Calculated properties

compound  symmetry  theory  volume [Å³ per atom]  experiment
NaBaP  P-62m  DFT-PBE  29.0  volume 28.37 Å³/atom (diffraction)
YAl₅N₆  No. 10  DFT-PBE  9.6  -
MgZn₂O₃  No. 156  rigid-ion Morse (force field)  11.8  -
metallic silver  No. 166  DFT (r2SCAN)  17.3  Ag (Fm-3m): volume 17.06 Å³/atom (diffraction)
ordered AlP₀.₅As₀.₅  No. 160  MACE-MPA-0 (machine-learned potential)  21.9  -
Si₄GeC₃  No. 215  DFT-PBEsol  12.7  -
HfScW2VMo  Cm  DFT (r2SCAN)  17.7  -
Cd4HgS5  R3m  Stillinger-Weber (force field)  24.9  -